Task: estimate the r²SCAN result for Nb2CP MAX phase.
Answer: lattice constant a 3.304 Å and lattice constant c 11.54 Å
When it is measured, a = 3.28, c = 11.5 Å.

Task: estimate the PBE result for RhCo3 in P-6m2, No. 187.
Answer: density of states within about 0.4 eV of the Fermi level 1.117 states/eV per atom, spin polarisation near the Fermi level -36.96 % and largest spin moment on one atom 1.789 μB

Task: estimate the PBE result for Zr2SiGe in P2_1/m, No. 11.
Answer: density of states within about 0.2 eV of the Fermi level 0.260 states/eV per atom

Q: What does r²SCAN give for a gold dopant on an iron site in hercynite (iron aluminate) (site fraction 1/4) (remark: doubtful)?
A: The density of states within about 0.4 eV of the Fermi level is 0.159 states/eV per atom and the spin polarisation near the Fermi level is -22.51 %.

Task: estimate the LDA result for the (110) face-centered cubic palladium surface (13.9 Å thick film).
Answer: work function 5.3 eV
When it is measured, the work function is 5.2 eV ((110) face).

Task: estimate the r²SCAN result for the (010) CoNiSi2 surface in Pmc2_1, No. 26 (5.8 Å thick film).
Answer: work function 4.3 eV

Q: What does PBE give for a (11-20) film of HgIn (about 7 Å thick, with Pb for the outermost Hg) (remark: doubtful)?
A: The density of states within about 0.2 eV of the Fermi level is 0.417 states/eV per atom.

Q: What does rev-vdW-DF2 give for a sheet of iron selenide in P4/nmm, No. 129 (1 layer thick) (remark: doubtful)?
A: The cleavage energy is 0.4 J/m2.

Q: What does PBE give for In2AlN3 in Cm, No. 8?
A: The elastic Debye temperature is 471.3 K.

Task: estimate the PBEsol result for a neutral oxygen monovacancy (site 3 of 5) in MgZn4O5 in R3m, No. 160 (supercell size: 30 atoms).
Answer: calculated widest gap near the Fermi level 0.859 eV and calculated gap between filled and empty levels 0.859 eV
Measurements on Mg0.2Zn0.8O (wurtzite, P63mc) find a band gap of 3.58 eV (film, 300 K, UV-Vis transmittance and reflectance).

Q: What does PET-OMat-S (machine-learned potential) give for an iron dopant on a molybdenum site in WMoS3Se in P3m1, No. 156 (site fraction 1/4) (remark: doubtful: it includes the strain energy of another functional's geometry)?
A: The substitution energy is 2.5 eV.

Task: estimate the MACE-MPA-0+D3(BJ) (machine-learned potential) result for PbSnI6 in R3.
Answer: bulk modulus 12 GPa

Task: estimate the PBEsol result for the (010) LiAgCo2O4 surface in C2/m, No. 12 (5.7 Å thick film).
Answer: mean distance to the nearest neighbour 1.892 Å, distance between the film's outermost nuclei 4.835 Å and shortest distance between two atoms 1.823 Å

Task: estimate the HSE06@PBE result for In3Al2GaZn3O12 in Cm, No. 8.
Answer: calculated band gap 3.5 eV

Task: estimate the r²SCAN result for a magnesium dopant on an indium site in CuPt-ordered InGaAs2 in R3m, No. 160 (site fraction 1/7) (remark: doubtful).
Answer: substitution energy 0.1 eV

Q: What does r²SCAN give for BaScAlB2O7 in R3?
A: The calculated band gap is 5.0 eV.

Q: What does LDA give for the (110) tin monosulfide surface in Pnma, No. 62 (7.5 Å thick film)?
A: The electron affinity is 4.4 eV.
In experiments on SnS (Pnma), the electron affinity is 3.65 eV (single crystal, 300 K, XPS and IPES).

Task: estimate the PBE result for Ni2GaAs in Pmn2_1, No. 31.
Answer: volume 14 Å³/atom

Q: What does r²SCAN give for the (010) titanium monosilicide surface in Cmmm, No. 65 (8.2 Å thick film)?
A: The mean distance to the nearest neighbour is 2.639 Å, the distance between the film's outermost nuclei is 6.189 Å and the shortest distance between two atoms is 2.638 Å.

Task: estimate the PBEsol result for a tellurium dopant on an antimony site in magnesium silver antimonide in I-4m2, No. 119 (doped at 1 in 8, biaxially strained by +1.2% in the (001) plane).
Answer: density of states within about 0.4 eV of the Fermi level 0.178 states/eV per atom

Task: estimate the PBE result for the (100) surface of Mg4PdZn in C2/m (15.2 Å film).
Answer: mean distance to the nearest neighbour 2.768 Å, distance between the film's outermost nuclei 13.18 Å and shortest distance between two atoms 2.739 Å

Task: estimate the PBE result for a lead dopant on an aluminum site in A15 V3Al (site fraction 1/8).
Answer: lattice constant a 4.846 Å, mean distance from the doped site to its 12 nearest neighbours 2.827 Å and change in volume per atom 1.851 %

Q: What does PBEsol give for HfTi3N4 in Cmmm, No. 65?
A: The density of states within about 0.4 eV of the Fermi level is 0.402 states/eV per atom.

Task: estimate the PBE result for K4MnZnTe4 in I222, No. 23.
Answer: mean distance from Zn to its 4 nearest neighbours 2.726 Å